DFT results

1. orthorhombic Sr₂AuAl intermetallic (Amm2): rev-vdW-DF2 DOS near EF (about ±0.2 eV) 0.841 states/eV per atom, average Fermi velocity 3.662 10⁵ m/s
2. cubic neptunium sulfide NpS (Fm-3m), (001) in-plane biaxial strain of +0.8%: PBEsol wavenumber of the lowest-lying optical phonon at the Brillouin zone centre (negative if imaginary) 299.5 1/cm
3. hexagonal Laves phase Os₂Y: PET-OMAD-S (machine-learned potential) average volume per atom 17.5 Å³/atom
4. monoclinic TaW₂Mo₈ intermetallic (C2/m): HSE06 average volume per atom 15.7 Å³/atom
5. rhombohedral ZrFeBiSrO₆ (R3): PET-OMat-S (machine-learned potential) (remark: not the ground state) average volume per atom 13.7 Å³/atom
6. orthorhombic TaTiPt₁₀ intermetallic (Pmmm): r²SCAN DOS near EF (about ±0.4 eV) 0.711 states/eV per atom
7. trigonal Y₃PdCd₂ intermetallic (P-3m1): r²SCAN average volume per atom 24.4 Å³/atom
8. rhombohedral lead hafnium sulfide PbHfS₃ (R3c), (0001) in-plane biaxial strain of -1.6%: PBEsol harmonic average of the effective mass of holes over crystal directions 0.577 m₀, E_strained − E_unstrained 5.141 meV/atom, average of the two in-plane principal stresses (tension taken as positive) -2.165 GPa
9. tetragonal MnCu₄Al₅ intermetallic (P4/mmm): PBEsol DOS near EF (about ±0.2 eV) 0.334 states/eV per atom, spin polarization P close to the Fermi level -39.12 %, highest spin moment of any atom 1.090 μ_B, magneto-crystalline anisotropy energy per atom (positive values indicate an easy axis) 0.005 meV/atom, Ku 0.067 MJ/m³, orbital magnetic moment of the most magnetic element 0.023 μ_B
10. orthorhombic AlAuSTe (I2₁2₁2₁): r²SCAN (remark: doubtful: it includes the strain energy of another functional's geometry) E_form -0.48 eV per atom
11. tetragonal Ir₄HgGa₃ intermetallic (P4/mmm): LDA (remark: doubtful: it includes the strain energy of another functional's geometry) E_form -0.13 eV per atom
12. 4H-Ag (P6₃/mmc), [11-20] axis strained by +2%, remaining dimensions unchanged: r²SCAN calculated band gap Eg 0.00 eV [experiment: unstrained Ag (Fm-3m): band gap 0 eV (a metal, no gap)]
13. As2S3 (P-1), +1.5% uniaxial strain along [010]: rev-vdW-DF2 harmonic average of the effective mass of holes over crystal directions 1.342 m₀, E_strained − E_unstrained 0.241 meV/atom, σ (uniaxial, tension positive) 0.154 GPa
14. hexagonal close-packed Pt: LDA (remark: doubtful) average Fermi velocity 3.544 10⁵ m/s
15. triclinic GaAlZn₂Ag₂Te₆ (P1): r²SCAN K0 47 GPa
16. hexagonal Y₂AsSb (P6₃/mmc): SOGGA DOS near EF (about ±0.4 eV) 0.244 states/eV per atom
17. orthorhombic calcium palladium germanide CaPd₃Ge (Imma): r²SCAN DOS near EF (about ±0.2 eV) 0.404 states/eV per atom, modulus of rigidity (Hill average) 24.76 GPa, aggregate Young's modulus Y (VRH) 65.73 GPa, Poisson's ratio νH in the Hill approximation 0.327, vL (polycrystal) 3.526 km s⁻¹, polycrystalline shear wave velocity 1.787 km s⁻¹
18. monoclinic Mo₂WS₃Se₃ (Cm): mTASK harmonic average of the effective mass of holes over crystal directions 0.758 m₀
19. monoclinic PbSnGe₃Si (Cm), Cm atomic arrangement with 57% mixed pairs: r²SCAN theoretical density 5.869 g/cc, average nearest-neighbor distance ⟨dNN⟩ 2.527 angstrom, unit-cell edge length a 7.353 angstrom, b 12.73 angstrom, unit-cell parameter c 7.361 angstrom, angle between the a and c axes of the conventional cell 110.1 °
20. monoclinic Ru₄NiAl₅ intermetallic (C2/m), uniaxial strain ∥ [010]: -3%: r²SCAN distance from aluminum to the furthest atom in its first coordination sphere 3.041 angstrom, mean transverse strain ε_trans 0.827 %
21. trigonal Sr₂CN₂Cl₂ (P-3m1): HSE06 average volume per atom 24.5 Å³/atom [experiment: Sr2CN2Cl2 (C2/m): volume 20.98 Å³/atom (diffraction)]
22. CO2-III (Cmce), at 1 GPa: rVV10 harmonic average of the effective mass of holes over crystal directions 2.523 m₀
23. tetragonal Cu₂RhAl₃ intermetallic (P4/mmm): LDA (remark: doubtful: it includes the strain energy of another functional's geometry) E_form -0.50 eV per atom
24. defect chalcopyrite HgGa2Se4 (I-4), +1% uniaxial strain along [001]: HSE06@PBE calculated direct band gap 1.765 eV [experiment: unstrained HgGa2Se4 (thiogallate, I-4): smallest direct gap 1.95 eV (300 K, optical)]
25. rhombohedral SbBSe (R-3m), (0001) in-plane biaxial strain of +4.5%: rVV10 DOS near EF (about ±0.2 eV) 0.160 states/eV per atom, E_strained − E_unstrained 34.89 meV/atom, average of the two in-plane principal stresses (tension taken as positive) 5.698 GPa
26. trigonal MnCaTeSO₈ (P3m1), at the lattice parameters of CaMgTeSO₈: HSE06 net spin moment 0.42 Bohr magnetons per atom
27. monoclinic strontium oxide SrO₂ (C2/c), strained +0.75% in shear between [010] and [001]: MS-B86bl (remark: doubtful: the differences between the cells may be largely numerical noise or rounding) electron effective mass m* 1.03 m₀
28. Mg4Hf4Cu3AgCd4 (P-43m): PET-MAD-S 1.6 (machine-learned potential) wavenumber of the lowest-lying optical phonon at the Brillouin zone centre (negative if imaginary) 51.66 1/cm
29. B2PN (Pm): rev-vdW-DF2 average volume per atom 12.3 Å³/atom
30. tetragonal chromium ruthenium zinc nitride CrRu₂ZnN (P4/mmm): PBEsol theoretical density 9.225 g/cc, average nearest-neighbor distance ⟨dNN⟩ 2.104 angstrom, unit-cell edge length a 3.978 angstrom, unit-cell parameter c 3.794 angstrom, mean Ru-site bond distance (CN = 2) 1.989 angstrom
31. Cr8Co (I4/mmm): MEAM (force field) (remark: without LO-TO splitting) maximum zone-center phonon frequency (no LO-TO splitting) 299 1/cm
32. monoclinic Al₄PAsBiSb (Pm): vdW-DF3-opt2 calculated band gap Eg 0.30 eV